First-principles data

When Janus SnSSe (P3m1) is calculated with PBE+D3(BJ) (remark: doubtful), the elastic stiffness c11 is 113.0 GPa. When CuNb (#221) is calculated with DFT-PBEsol (remark: without LO-TO splitting), the ω_max(Γ) is 162 cm-1. When cobalt(II,III) oxide (#227) is calculated with DFT (LDA), the maximum spin magnetic moment on a single atom is 1.997 Bohr magnetons. In the lab, it shows an ordered moment of 3.26 μB (spinel, powder, for Co, 4.2 K, neutron diffraction). We ran DFT-PBE on HgGeNAs (#156) and found that its lowest zone-centre optic mode frequency (negative when imaginary) is 45.99 cm-1. When LiNbO3-type ZnTiO3 (R3c) is calculated with GW (G0W0 from PBE), the calculated energy gap is 4.65 eV. In experiments on ZnTiO3 (R-3), the band gap is 3.1 eV. We ran CHGNet 0.3.0 (machine-learned potential) on Re₄Y₂SiGeC₂ (#38) ((001) biaxial strain, ε = +1.6%) and found that its mean atomic volume is 16.2 Å3/atom. When RhSe2 (P63/mmc) is calculated with PBE+D3(BJ), the mean atomic volume is 19.5 Å3/atom. As measured, RhSe2 (Pa-3) has a volume of 17.84 Å³/atom (diffraction). When ordered Sc₀.₅In₀.₅N (#166) ([0001] axis strained uniaxially by -1.5%) is calculated with DFT-PBE, the energy relative to the unstrained structure is 2.641 meV per atom and the σ_uniaxial (tensile > 0) is -4.577 GPa.